First-principles data

rhombohedral TlBiS2 in R-3m, rhombohedral, under biaxial strain of -0.75% in the (0001) plane
functional: GGA-PBE
volume per atom: 27.6 Å3/atom
measured: unstrained TlBiS2 (R-3m): volume 26.59 Å³/atom (295 K, diffraction)

InGa3Al2N6 in Cm, +2% uniaxial strain along [010]
functional: MACE-MPA-0 (machine-learned potential)
volume per atom: 12.1 Å3/atom

rocksalt HfN in Fm-3m, cubic
functional: GGA-PBE
volume per atom: 11.5 Å3/atom
measured: volume 11.53 Å³/atom (diffraction)

diamond cubic Si in Fd-3m, cubic
functional: r²SCAN
volume per atom: 20.2 Å3/atom
measured: volume 20.02 Å³/atom (300 K, diffraction)

rhombohedral In3Ga4P7 in R3m, rhombohedral, under biaxial strain of -1.5% in the (0001) plane
functional: PET-OMat-S (machine-learned potential)
volume per atom: 22.7 Å3/atom

cubic Al in Fm-3m, cubic
functional: MS2
volume per atom: 16.3 Å3/atom
measured: volume 16.60 Å³/atom (diffraction)

rhombohedral AgMn4O8 in R-3m, rhombohedral
functional: PET-OMat-S (machine-learned potential)
volume per atom: 13.2 Å3/atom

trigonal HfZrNbN3 in P3m1, trigonal, under biaxial strain of +2.4% in the (10-10) plane
functional: GGA-PBE
volume per atom: 11.9 Å3/atom

tetragonal Sb2TiScO6 in I4/m, tetragonal, under an applied pressure of 12 GPa
functional: LDA
volume per atom: 11.1 Å3/atom

trigonal GeSiC2 in P3m1, trigonal, under biaxial strain of +3.6% in the (11-20) plane
functional: GFN1-xTB (tight binding)
volume per atom: 12.5 Å3/atom

rhombohedral MnO in R-3m, rhombohedral
functional: GGA-PBEsol
volume per atom: 10.4 Å3/atom
measured: MnO (Fm-3m): volume 10.98 Å³/atom (diffraction)

LiInO2 in I41/amd, +2% uniaxial strain along [001]
functional: GGA-PBE
volume per atom: 11.7 Å3/atom

tetragonal Mo2MnFe in P4/mmm, tetragonal
functional: GGA-PBEsol
volume per atom: 13.0 Å3/atom

tetragonal MgZnCl4 in P-4m2, tetragonal, -2% axial strain in the [110] direction
functional: PET-MAD-S 1.6+D3(BJ) (machine-learned potential)
volume per atom: 24.6 Å3/atom

B1 ZnS
functional: LDA
volume per atom: 15.3 Å3/atom
measured: ZnS (P63mc): volume 19.81 Å³/atom (diffraction)

scheelite-type NaO4I in I41/a, at 3 GPa
functional: MACE-MPA-0 (machine-learned potential)
volume per atom: 14.2 Å3/atom
measured: NaO4I (I41/a) at ambient pressure: volume 14.18 Å³/atom (diffraction)

cubic Mn in Fm-3m, cubic, starting from orthorhombic Fmmm
functional: MEAM (force field)
volume per atom: 12.5 Å3/atom
measured: Mn (I-43m): volume 12.21 Å³/atom (298 K, diffraction)

tetragonal TiYAl2O6 in I-42m, tetragonal
functional: GGA-PBEsol
volume per atom: 9.5 Å3/atom

cubic Au in Fm-3m, cubic
functional: r²SCAN
volume per atom: 17.5 Å3/atom
measured: volume 16.96 Å³/atom (diffraction)

cubic Cu6FeGeS8 in F-43m, cubic, under biaxial strain of -2.4% in the (001) plane
functional: PET-OMat-S (machine-learned potential)
volume per atom: 17.6 Å3/atom

rhombohedral FeAl2B6 in R-3m, rhombohedral
functional: MACE-MPA-0 (machine-learned potential)
volume per atom: 8.2 Å3/atom

tetragonal Sr2TiHfO6 in P4/mmm, tetragonal
functional: LDA
volume per atom: 12.5 Å3/atom

AgCrTe2 in P-3m1
functional: GGA-PBEsol
volume per atom: 22.9 Å3/atom

ilmenite-type NiMnO3 in R-3
functional: LDA
volume per atom: 8.7 Å3/atom

WMoS4 in P-6m2
functional: GFN1-xTB (tight binding)
remark: doubtful: it relaxed to a cell whose proportions differ from the given one's by over 8%
volume per atom: 17.3 Å3/atom

trigonal Au4CuAgSn6 in P3m1, trigonal, +1.5% axial strain in the [0001] direction
functional: GGA-PBEsol
volume per atom: 21.9 Å3/atom

tetragonal V2CN in P4/mmm, tetragonal, under an applied pressure of 8 GPa
functional: SevenNet-0 (machine-learned potential)
volume per atom: 8.6 Å3/atom

rhombohedral LaScIn2O6 in R32, rhombohedral
functional: GGA-PBEsol
volume per atom: 13.2 Å3/atom

tetragonal Pt3Ni3Sb2 in P-4m2, tetragonal
functional: PET-OMat-S (machine-learned potential)
volume per atom: 15.1 Å3/atom

rhombohedral Hf2ZrGe2O10 in R3m, rhombohedral
functional: r²SCAN
volume per atom: 10.1 Å3/atom

tetragonal NaMgSb in P4/nmm, tetragonal, under biaxial strain of -2.4% in the (001) plane
functional: SevenNet-l3i5 (machine-learned potential)
volume per atom: 26.9 Å3/atom
measured: unstrained NaMgSb (P4/nmm): volume 27.57 Å³/atom (diffraction)

hexagonal Ta2W3CN4 in P-6m2, hexagonal, under biaxial strain of +2% in the (11-20) plane
functional: r²SCAN
volume per atom: 10.9 Å3/atom